We ran r2SCAN+rVV10 on the bismuth scandium telluride BiScTe₃ (space group #11) and found that its V/N is 32.9 Å3/atom.

When ScWRe2C3 (space group P3m1) is calculated with r²SCAN, the enthalpy of formation is -0.23 eV per atom.

We ran HSE06 on SrSiN2 (space group I-42d) and found that its calculated band gap is 4.64 eV. Experiment gives SrSiN2 (P21/c) an optical gap of 4.2 eV (roughly, at an unstated temperature).

We ran r2SCAN+U on the iron indium hafnium oxide FeInHf₂O₆ (space group #14) (remark: the magnetic order is undecided) and found that its net spin moment is 0.40 Bohr magnetons per atom.

When tellurium trioxide (space group #2) is calculated with DD-r2SCANH with spin-orbit coupling, the calculated band gap is 3.64 eV. When TeO3 (VF3-type rhombohedral (phase I, beta-TeO3), R-3c) is measured, the band gap is 3.25 eV (powder).

When BrCo₂N (space group #5) is calculated with r2SCAN+rVV10, the calculated density is 5.81 g/cm^3, the ΔE vs. competing phases is 254 meV atom⁻¹ and the cohesive energy (E_coh) is 4.04 eV per atom.

We ran r²SCAN on cadmium oxide (space group #225) and found that its net spin moment is 0.00 Bohr magnetons per atom.

We ran HSE06 on SrCaZr2N2S2F2 (space group Pmm2) and found that its calculated band gap is 2.90 eV.